formula  space group  functional  remark  ω_max(Γ) [cm-1]  measured
tetragonal HfZnN2  I-42d  r2SCAN  without LO-TO splitting  753  -
monoclinic K3FeC6N6  P21/c  r2SCAN  without LO-TO splitting  2182  -
Cs2TeO3  P321  r2SCAN+rVV10  without LO-TO splitting  767  -
tetragonal SnBaF4  P4/nmm  r2SCAN+rVV10  without LO-TO splitting  457  highest zone-centre phonon 467 cm⁻¹ (powder, Raman at ambient pressure)
tetragonal Gd2Ge2O7  P41212  r2SCAN  without LO-TO splitting  875  -
β-ThCl4  -  r2SCAN+rVV10  without LO-TO splitting  320  -
monoclinic Zr3PbO7  P21/m  r2SCAN  has imaginary modes; without LO-TO splitting  800  -
ZnAl2Te3Se  P1  r2SCAN+rVV10  without LO-TO splitting  350  -
tetragonal Sn2KBr5  I4/mcm  r2SCAN+rVV10  without LO-TO splitting  178  -
GdFeO3  Pnma  r2SCAN+U  without LO-TO splitting  649  highest zone-centre phonon 640.5 cm⁻¹ (powder, 80 K, Raman)
triclinic Na2BSO4F3  P-1  r2SCAN  without LO-TO splitting  1243  highest zone-centre phonon 1236 cm⁻¹ (powder, FT-IR)
double perovskite WNiBa2O6  -  PBEsol+U  without LO-TO splitting  816  highest zone-centre phonon 816 cm⁻¹ (powder, Raman)
XeF4  P21/c  r2SCAN+rVV10  without LO-TO splitting  550  -
monoclinic V2O5  C2/m  r2SCAN  without LO-TO splitting  1053  V2O5 (Pmmn): highest zone-centre phonon 992 cm⁻¹ (Raman spectroscopy)
monoclinic LiSr2AlC4N8  C2/c  r2SCAN  without LO-TO splitting  2265  -
LiCu2O2  Pnma  r2SCAN  without LO-TO splitting  626  -